Computed values

PET-OMAD-S (machine-learned potential) run on LiCd3Ta2Pd18 in No. 107 finished: volume = 15.1 Å³/atom
HSE06 hybrid DFT run on Sn3O4 in No. 14, uniaxially strained by -1.5% along [001] finished: calculated smallest valence-to-conduction band gap at the same k-point = 2.767 eV
r2SCAN meta-GGA run on Cu6MoO8 in No. 200, uniaxially strained by -2.4% along [110] finished: density ρ = 6.229 g/cc, average nearest-neighbor distance = 1.948 Å, shortest Mo–neighbor distance in the first coordination shell = 2.125 Å, longest Mo bond length in the first coordination shell = 2.161 Å, average lateral strain = 1.093 %
PBEsol+U run on SrCaNi4F12 in C2/m, +2% biaxial strain in the (001) plane finished: total magnetic moment per atom = 0.44 Bohr magnetons per atom
OFR2 run on SrPt2GaAl in No. 119 finished: volume = 19.6 Å³/atom
r2SCAN+rVV10 run on scheelite-type LuVO4 in I41/a, +0.8% biaxial strain in the (001) plane finished: calculated smallest valence-to-conduction band gap at the same k-point = 3.043 eV [measured: LuVO4 (I41/amd): optical gap 3.76 eV (at an unstated temperature, by optical absorption, on a single crystal)]
r2SCAN meta-GGA run on NaSrTiNbO6 in No. 216 finished: calculated smallest valence-to-conduction band gap at the same k-point = 2.147 eV
rVV10 run on V5CuFe4 in No. 123 finished: M_orb for the most magnetic atomic species = 0.009 μ_B, Poisson's ratio νH in the Hill approximation = 0.356, longitudinal wave speed cL in a polycrystal = 6.304 km/s, polycrystalline transverse sound velocity = 2.978 km/s, θD from the mean sound velocity = 433.2 K
HSE06 hybrid DFT run on In8Al2AsPSb8 in No. 21 finished: calculated smallest valence-to-conduction band gap at the same k-point = 0.541 eV
DFT (PBEsol) run on TiNb3CN3 in P3m1, -2.4% uniaxial strain along [11-20] finished: volume = 10.4 Å³/atom
DFT (PBEsol) run on Pb2AuO2I in R-3m finished: elastic tensor component C13 = 47.51 GPa, elastic tensor component C33 = 93.29 GPa, elastic tensor component C44 = 4.09 GPa, Poisson's ratio νH in the Hill approximation = 0.429, longitudinal wave speed cL in a polycrystal = 2.723 km/s, polycrystalline transverse sound velocity = 0.963 km/s
DFT (PBEsol) run on ordered Cd0.4Zn0.6Se in No. 119, +2.4% biaxial strain parallel to (001) finished: volume = 24.9 Å³/atom
DFT (PBEsol) run on NbAu2 in No. 191, +1% biaxial strain parallel to (0001) finished: volume = 17.1 Å³/atom [measured: unstrained NbAu2 (P6/mmm): volume 16.69 Å³/atom (diffraction)]
HSEsol run on AuPt5 in No. 12, under 16 GPa pressure finished: calculated band gap = 0.00 eV
r2SCANh run on Mg2HgZnSe4 in No. 160, at the lattice parameters of Mg2HgZnS4 finished: calculated band gap = 2.00 eV
DFT-LDA run on As4Te5 in P21/m finished: calculated band gap = 0.64 eV
r2SCAN+rVV10 run on Zr6RuRh in No. 139 finished: electronic density of states near the Fermi level (within about 0.2 eV) = 0.907 states/eV per atom
HSE06 hybrid DFT run on MnIrCoGe in F-43m finished: elastic tensor component C44 = 106.4 GPa, largest atomic spin magnetic moment = 3.873 μ_B, Poisson's ratio νH in the Hill approximation = 0.317, longitudinal wave speed cL in a polycrystal = 4.872 km/s, polycrystalline transverse sound velocity = 2.523 km/s, θD from the mean sound velocity = 355.1 K
rVV10 run on C6H2Cl2O4 in No. 14 finished: average electron effective mass = 3.19 m_e
r2SCAN meta-GGA run on HfGeO4 in No. 59 finished: volume = 10.6 Å³/atom [measured: HfGeO4 (I41/a): volume 10.34 Å³/atom (diffraction)]
DFT (PBEsol) run on B4P3As in No. 156 finished: incompressibility = 162 GPa
vdW-DF3-opt1 run on ScPtCuIn in No. 216 finished: electronic density of states near the Fermi level (within about 0.2 eV) = 0.531 states/eV per atom, average Fermi velocity = 5.627 10⁵ m/s
DFT (PBEsol) run on Pb2Mg6Se4Te3S in No. 42, -3% biaxial strain parallel to (001) finished: ΔE vs. the undeformed cell = 5.271 meV/atom, average in-plane stress (σxx + σyy)/2 (tensile > 0) = -0.942 GPa
r2SCAN meta-GGA run on KCdCO3Cl in No. 187 finished: density ρ = 3.571 g/cc, average nearest-neighbor distance = 1.887 Å, unit-cell parameter a = 5.106 Å, c-axis length = 5.087 Å, mean bond length between the Cl site and its 2 nearest neighbours = 2.543 Å
DFT (PBEsol) run on TlVN2 in No. 227 (remark: doubtful) finished: reciprocal of the direction-averaged inverse hole effective mass = 0.271 m_e
SevenNet-l3i5 (machine-learned potential) run on Y5P in No. 166 finished: E_f = -0.51 eV/atom
rVV10 run on C6H16O14 in No. 2, under 4 GPa pressure finished: calculated smallest valence-to-conduction band gap at the same k-point = 5.354 eV
DFT (PBEsol) run on Pt2PSb2Cl in P21 finished: calculated band gap = 0.00 eV
SOGGA run on Mo3Se4 in No. 166 (remark: not the ground state; doubtful: it includes the strain energy of another functional's geometry) finished: E_f = 0.25 eV/atom
DFT (PBEsol) run on Na2AuGaF6 in No. 12, +1% biaxial strain parallel to (100) finished: volume = 14.8 Å³/atom
r2SCAN+rVV10 run on Ni5In2 in No. 66 finished: E_f = -0.08 eV/atom
BEEF-vdW run on La3BiSe2 in No. 164, +0.5% biaxial strain parallel to (0001) finished: electronic density of states near the Fermi level (within about 0.2 eV) = 0.628 states/eV per atom, ΔE vs. the undeformed cell = 0.282 meV/atom, average in-plane stress (σxx + σyy)/2 (tensile > 0) = 0.353 GPa